compound; symmetry; case; functional; result; experimental value
Ta2VO6; P4_2/mnm; -; r2SCAN+U, with HSE06's ε∞; "highest vibration at Γ, with the longitudinal shift 850 cm⁻¹; largest principal refractive index 2.51"; -
Y3Cu3O7; P6_3/m; temperature: 300; Boltzmann equation in PET-OMat, on a structure that the potential relaxed and DFT didn't; "share of the lattice thermal conductivity that is tunnelling between modes at 300 K by the Boltzmann equation in a learned potential 5.87 %; share of the heat-carrying phonons' scattering that is by four-phonon collisions at 300 K by the Boltzmann equation in a learned potential 7.7 %; free path beyond which half of the heat is carried at 300 K by the Boltzmann equation in a learned potential 101.2 nm; lattice thermal conductivity along a at 300 K by the Boltzmann equation in a learned potential 6.70 W/(m K); lattice thermal conductivity along b at 300 K by the Boltzmann equation in a learned potential 6.70 W/(m K); lattice thermal conductivity along c at 300 K by the Boltzmann equation in a learned potential 5.89 W/(m K)"; -
orthorhombic AIS; -; -; r2SCAN+rVV10; volume 24 Å³/atom; volume = 24.22 Å³/atom (diffraction)
MgSiXe4F14; I4; -; r2SCAN+rVV10; volume 17 Å³/atom; -
SrThV2O8; P21/c; -; r2SCAN+U; volume 13 Å³/atom; -
LiNi2Be; Fm-3m; (210) surface, no spin; PBEsol; work function 3.5 eV; -
Zr5Al2AsN; C2/c; spin-orbit: if heavy; phonons alone in r2SCAN, at 300 K; "phonon-limited resistivity at 300 K 114.34 μΩ cm; mean free path of electrons at 300 K 2.6 nm"; -
TiVC2; R-3m; spin-orbit: if heavy; anisotropic Eliashberg theory in r2SCAN; superconducting temperature by anisotropic Eliashberg theory in r2SCAN, with any correction for spin-orbit coupling 6.0 K; -
KSr3Ta4O12; P-6m2; -; r2SCAN; formation energy -3.0 eV/atom; -
La5Ge3N (201); P4/ncc; -; PBEsol; surface energy 0.9 J/m2; -
Li2Ca(O2)2; C2/m; -; HSE06; computed band gap 4.2 eV; -
ScTc2; I4/mmm; -; isotropic Eliashberg theory in r2SCAN; superconducting temperature by isotropic Eliashberg theory 0.0 K; ScTc2 (P63/mmc): superconducting temperature = 10.9 K